DFT results

With DFT (r2SCAN), we obtain for Zr8C4O in P-4m2 (under biaxial strain of +1.5% in the (001) plane) a calculated band gap of 0.00 eV.
With hybrid DFT (HSE06), we obtain for Au8SF6 in R-3 a calculated band gap of 0.76 eV.
With SCAN, we obtain for cesium yttrium cadmium chloride (CsYCdCl6) in P312 a calculated band gap of 4.77 eV.
With DFT (r2SCAN), we obtain for K9NTe3 in Pm-3m a calculated band gap of 0.45 eV.
With DFT (r2SCAN), we obtain for Nb4V2Mo3 in P-3m1 (+2% biaxial strain in the (0001) plane) a calculated band gap of 0.00 eV.
Calculations on NbS2 (niobium(IV) sulfide) in P-6m2 (at 3 GPa) with TM yield a calculated band gap of 0.00 eV. Measurements on NbS2 (P63/mmc) at ambient pressure find a band gap of 0 eV (a metal, no gap).
Calculations on Sc5AgSe8 in I-4 with mBJ yield a calculated band gap of 1.00 eV.
With mBEEF, we obtain for Fe2PtMnNi4 intermetallic in P4/mmm a calculated band gap of 0.00 eV.